Computed values

[DFT (PBEsol)] InNaO₂ (R3̄m, no. 166), uniaxially strained by +0.5% along [0001]: atomic volume = 12 Å3/atom
[PET-OMAD-S (machine-learned potential)] rock-salt BaO (Fm3̄m, no. 225): atomic volume = 21 Å3/atom
[DFT (PBEsol)] Al3N2P (Imm2): atomic volume = 13 Å3/atom
[DFT (PBEsol)] W2CSi (Pmm2): atomic volume = 13 Å3/atom
[PW91] TaZrC₂ (P4/mmm, no. 123): atomic volume = 12 Å3/atom
[PET-OMAD-S (machine-learned potential)] Mo₃Ta (Cmmm, no. 65): atomic volume = 16 Å3/atom
[DFT (PBE)] hcp Ti: atomic volume = 17 Å3/atom [experimental value: volume 17.66 Å³/atom (diffraction)]
[bond-order (force field)] zinc-blende GaAs (F4̄3m, no. 216), at 1 GPa: atomic volume = 22 Å3/atom [experimental value: GaAs (F-43m) at ambient pressure: volume 22.59 Å³/atom (diffraction)]
[Tersoff (force field)] 3C-SiC, at 5 GPa: atomic volume = 10 Å3/atom [experimental value: SiC (F-43m) at ambient pressure: volume 10.35 Å³/atom (diffraction)]
[DFT (PBEsol)] CsCl-type CsBr (Pm3̄m, no. 221), at 2 GPa: atomic volume = 35 Å3/atom
[DFT (PBEsol)] GaAl2P2N (Cm): atomic volume = 16 Å3/atom
[DFT (r2SCAN)] rock-salt TiC (Fm-3m): atomic volume = 10 Å3/atom [experimental value: volume 10.13 Å³/atom (diffraction)]